| Compound | Symmetry | Method | V/N [Å³/atom] | experiment |
|---|---|---|---|---|
| Ti3Ga | Pmmn | PET-OMAD-S (machine-learned potential) | 15.8 | Ti3Ga (P63/mmc): volume = 16.54 Å³/atom (diffraction) |
| AgScO2 | P63/mmc | HSE | 13.9 | - |